First-principles data

crystal, symmetry, case, functional, remark, result, experimental value
monoclinic KMo2ReTe3, P21/m, -, "r²SCAN+rVV10, from the Fermi surface", -, mean plasma frequency 2.19 eV, -
orthorhombic TaRhPt2, Pmmn, element: Ta, DFT (PBE), -, field gradient Vzz at Ta 7.96 10²¹ V/m²; asymmetry η of the gradient at Ta 0.15; quadrupole coupling of ¹⁸¹Ta 610.23 MHz; frequency of ¹⁸¹Ta's highest NQR line 130.48 MHz, -
IrPd6Pt9P2, C2/m, -, "r²SCAN, from the optical spectrum", -, plasma energy of the free electrons 2.78 eV, -
monoclinic Na3YF6 (trisodium yttrium hexafluoride), Pc, -, DFT (r2SCAN), -, net magnetic moment 0.00 μB/atom, -
hexagonal CsPb(CO3)F (cesium lead fluorocarbonate), P-6m2, -, hybrid DFT (HSE06), -, theoretical band gap 4.71 eV, band gap = 4.1 eV (experimental value quoted from Tran et al. 2014)
BaZnO2, I-42d, -, DFT (r2SCAN), -, theoretical least direct gap 2.92 eV, -
Na3AgO, Pm-3m, -, DFT (r2SCAN), -, volume 19.4 Å³/atom, -
AsSeI, P3m1, -, "r²SCAN+rVV10 with independent particles and HSE06's gap, where absorption reaches 1 per μm", "by direct transitions alone, 0.03 eV above the indirect gap", photon energy at which absorption reaches 1 per μm 1.76 eV, -
triclinic CuHgSi3As5, P1, -, DFT (r2SCAN), -, density-of-states mass of the electrons 0.18 mₑ; electron mass in the lightest direction 0.10 mₑ; electron mass in the heaviest direction 0.35 mₑ; electrons' distance to the next band at their edge 1.45 eV; density-of-states mass of the holes 0.52 mₑ; hole mass in the lightest direction 0.13 mₑ, -
rhombohedral Ni4Si3P9, R3, -, DFT (r2SCAN), -, formation energy -0.34 eV/atom, -
monoclinic RbBiCl2F2, P21/m, -, "r²SCAN, of the electrons alone, at long wavelengths", -, birefringence 0.214; refractive index 1.690, -
orthorhombic SmCoGe2, Cmcm, element: Co, DFT (r2SCAN), -, mean screening shift of Co 2p3/2 -0.10 eV, -
cubic B3AsSe6, Pa-3, "gap: HSE06, wavelength: 405, thickness: 500", DFT (r2SCAN), -, theoretical Kane energy of the transition across the least direct gap 0.00 eV, -
rhombohedral KEuS2, R-3m, -, DFT (LDA), -, depth of absorption at 30.4 nm by TDDFT 37.4 nm; depth of absorption at 58.4 nm by TDDFT 17.2 nm; reflectance at 30.4 nm by TDDFT 0.66 %; reflectance at 58.4 nm by TDDFT 2.3 %; depth of absorption at 30.4 nm over that at 58.4 nm 2.2, -
tetragonal SrPd9Sb2P3, P4mm, -, DFT (r2SCAN), -, net magnetic moment 0.00 μB/atom, -
scheelite-type lutetium vanadate, -, -, DFT (PBEsol), without LO-TO splitting, highest zone-center phonon frequency 827 cm-1, highest zone-centre phonon = 830 cm⁻¹ (Raman)
tetragonal SrNi2Ge2, I4/mmm, -, DFT (r2SCAN), -, share of sunlight that a flat surface absorbs 45 %; plasmonic quality −ε1/ε2 at 633 nm 0.00; reflectance at 633 nm 37 %; transmittance of daylight through a film 10 nm thick 36 %; contrast of the reflectance between polarisations at 633 nm 10 points; mean ε2 of the transitions between bands from 800 to 2500 nm 14.7, -
monoclinic LuInGa2O6, Cm, -, DFT (r2SCAN), -, density-of-states mass of the electrons 0.30 mₑ; electron mass in the lightest direction 0.29 mₑ; electron mass in the heaviest direction 0.32 mₑ; electrons' distance to the next band at their edge 3.18 eV; density-of-states mass of the holes 3.54 mₑ; hole mass in the lightest direction 1.25 mₑ, -
hexagonal Ca2Pb (dicalcium plumbide), P63/mmc, -, HSE06 with spin-orbit coupling, -, band gap by HSE06 with spin-orbit coupling 0.00 eV; inversion energy by HSE06 (negative if inverted) -1.43 eV, -
rhombohedral CaAgCl3, R3c, -, r²SCAN+rVV10, -, density 3.35 g/cm³; energy above competing phases 25 meV/atom; cohesive energy 3.79 eV/atom, -
rhombohedral Bi13O20, R3, -, r²SCAN+rVV10, -, net magnetic moment 0.00 μB/atom, -
RbKI2Br4, P-1, -, r²SCAN+rVV10, -, formation energy -1.03 eV/atom, -
orthorhombic ZrBr2Cl, Cmcm, -, r²SCAN+rVV10, -, density 4.07 g/cm³; energy above competing phases 6 meV/atom; cohesive energy 4.32 eV/atom; states at Fermi level 0.17 per eV per atom, -
rhombohedral SrYS2, R-3m, -, DFT (r2SCAN), -, least plasma energy over polarisations 3.93 eV; share of sunlight that a flat surface absorbs 47 %; plasmonic quality −ε1/ε2 at 633 nm 1.06; reflectance at 633 nm 52 %; transmittance of daylight through a film 10 nm thick 90 %; contrast of the reflectance between polarisations at 633 nm 22 points, -
hexagonal Ca3LaGa8, P6/mmm, -, DFT (r2SCAN), -, formation energy -0.64 eV/atom, -
tetragonal ZrZnGa2, P4/mmm, -, DFT (PBEsol), -, phonon-limited resistivity at 300 K along the best direction 6.98 μΩ cm; ratio of the highest to the lowest resistivity by direction 1.10; phonon-limited resistivity at 77 K by Ziman's formula 1.07 μΩ cm; rise of the phonon-limited resistivity with temperature at 300 K 0.366 % per K; Drude lifetime of the electrons at 300 K 18.3 fs; plasma energy in PBEsol 6.00 eV, -
rhombohedral ScAlCO, R-3m, -, hybrid DFT (HSE06), -, theoretical band gap 1.18 eV, -
cubic LiNi2Si, Fm-3m, -, DFT (r2SCAN), -, "spin polarisation of the current, negative for the minority spin 0.0 %; lowest plasma frequency of any direction 6.96 eV; highest plasma frequency of any direction 6.96 eV; resistivity times mean free path 6.3 10⁻¹⁶ Ω m²; resistivity times mean free path, along the best axis 6.3 10⁻¹⁶ Ω m²; resistivity times mean free path, along the worst axis 6.3 10⁻¹⁶ Ω m²", -
cubic La8Pt, Fm-3m, -, DFT (r2SCAN), -, formation energy -0.23 eV/atom, -
hexagonal NaI (sodium iodide), P63/mmc, -, r²SCAN+rVV10, -, density 3.80 g/cm³; energy above competing phases 7 meV/atom; cohesive energy 2.76 eV/atom, "NaI (Fm-3m): density = 3.67 g/cm³ (nominal density), cohesive energy = 121 kcal/mol (heat of vaporization)"
BiI3-type vanadium tribromide, -, -, "r²SCAN+rVV10, averaged at 300 K", -, mean hole mass 7.86 mₑ, -
MgP4, P21/c, -, r²SCAN+rVV10, -, formation energy -0.40 eV/atom, -